crystal, symmetry, functional, volume [Å³ per atom], lab value
NbRuRh2H, "P4/mmm, #123", DFT-r2SCAN, 12.0, -
CaHfPd2, "P4/mmm, #123", DFT-r2SCAN, 20.2, -
Mg14NbBi, P-6m2, DFT-r2SCAN, 22.3, -
Rh2Ga5, "C2/c, #15", DFT-r2SCAN, 15.9, -
KAgSn2Br6, "P1, #1", r²SCAN+rVV10, 31.6, -
Nb2CuAs, P21/m, DFT-r2SCAN, 15.7, -
Cs3Nd2ScTe6, "C2/m, #12", r²SCAN+rVV10, 39.2, -
Rh2Pt9Ag, "P4/mmm, #123", DFT-r2SCAN, 15.2, -
BaMgAuGa2, "Imm2, #44", DFT-r2SCAN, 23.6, -
TlOs2O2Cl6, C2/m, r²SCAN+rVV10, 20.6, -
KPmSe2, "R-3m, #166", r²SCAN+rVV10, 30.0, -
Ba2ZnFeO6, "Fm-3m, #225", r²SCAN+U, 12.7, -
LaCu4Si2, "Cmmm, #65", DFT-r2SCAN, 15.5, -
CrSnS2, "Cm, #8", r²SCAN+rVV10, 20.2, -
Y5HfIr6, "Cmmm, #65", DFT-r2SCAN, 19.5, -
K2RaSnPo4, "I-42m, #121", r²SCAN+rVV10, 40.0, -
Ag3NbBr2Cl6, "C2/m, #12", r²SCAN+rVV10, 25.1, -
Sc2InN, "P63/mmc, #194", DFT-r2SCAN, 17.1, -
ErCr2Si2, "I4/mmm, #139", DFT-r2SCAN, 16.6, -
Hf2MnRu, "Fm-3m, #225", DFT-r2SCAN, 16.7, -
BaCaMg2Au4, "R-3m, #166", DFT-r2SCAN, 24.6, -
Ba3Sc2TaO9, "P-3m1, #164", DFT-r2SCAN, 14.2, -
V2Rh3Pd3, "Pmmm, #47", DFT-r2SCAN, 14.0, -
Ni2NbAl, "Fm-3m, #225", DFT-r2SCAN, 13.2, -
SrPd9Al2, "I41/amd, #141", DFT-r2SCAN, 16.6, -
Ba2AlSnTe5, Cmc21, r²SCAN+rVV10, 35.2, -
Ti3TaIn2, "P-3m1, #164", DFT-r2SCAN, 18.3, -
Mn2Zn3Ga, "C2/m, #12", DFT-r2SCAN, 14.4, -
Sr2IrAu3Ge4, "P-4m2, #115", DFT-r2SCAN, 20.8, -
HoRh3B2, "P6/mmm, #191", DFT-r2SCAN, 13.0, -
BaHg2, "P6/mmm, #191", DFT-r2SCAN, 32.2, -
RbGaS2, "C2/c, #15", r²SCAN+rVV10, 25.9, "volume 26.01 Å³/atom (293 K, diffraction)"